Compound & Space group & System & Functional & Result & expt. \\
\hline
FeGaBSe4 & I-4 & - & r²SCAN & volume per atom 22 A^3/atom & - \\
MgMoTeO6 & P21212 & (001) surface & r2SCAN+rVV10 & surface energy per unit area 0.3 J m⁻² & - \\
NaPtRhO4 & Pnma & - & DD-RSH-CAM with spin-orbit coupling & calculated DD-RSH-CAM direct–fundamental gap difference E$_{g}$,dir − E$_{g}$ 0.04 eV & - \\
BaPbIn2Ge8N14 & Cm & - & r²SCAN & volume per atom 13 A^3/atom & - \\
Cr4BeB4 & C2/m & - & r²SCAN & volume per atom 8 A^3/atom & - \\
Ba4Ti2O7(O2) & P4/nmm & - & r2SCAN+rVV10 & total magnetic moment per atom 0.0 μB per atom & - \\
GdInGe$_{30}$Te$_{24}$Se$_{8}$ & Cm & - & r2SCAN+rVV10 & volume per atom 27 A^3/atom & - \\
hexagonal zinc(II) sulfide & - & - & r²SCAN & high-frequency dielectric constant ε$_{∞}$ (r2SCAN) 5.38 & ZnS (phase not stated): electronic permittivity 5.13 (single crystal, square of refractive index extrapolated to long wavelength, prism refraction) \\
PbInCl$_{3}$ & Pnma & ion: Cl, by: vacancy, directions: 3 & r2SCAN+rVV10 (on a learned potential's structures, which DFT didn't relax again where its forces were small, with any size correction from that potential's own relaxations) & migration barrier E$_{m}$ for 3D Cl diffusion by the vacancy mechanism 0.19 eV & - \\
Al$_{2}$(TeO$_{3}$)$_{3}$ & P6$_{3}$/m & - & r²SCAN & mass per unit volume 3.77 g/cc; E$_{compound}$ − E$_{competing}$ phases -1 meV atom⁻¹; cohesive energy 4.70 eV per atom & - \\
PtZnSn & F$\bar{4}$3m & - & r²SCAN & E$_{form}$ -0.5 eV per atom & - \\
lead titanium oxide & R$\bar{3}$ & - & HSE & volume per atom 18 A^3/atom & PbTiO3 (P4mm): volume 12.62 Å³/atom (298 K, diffraction) \\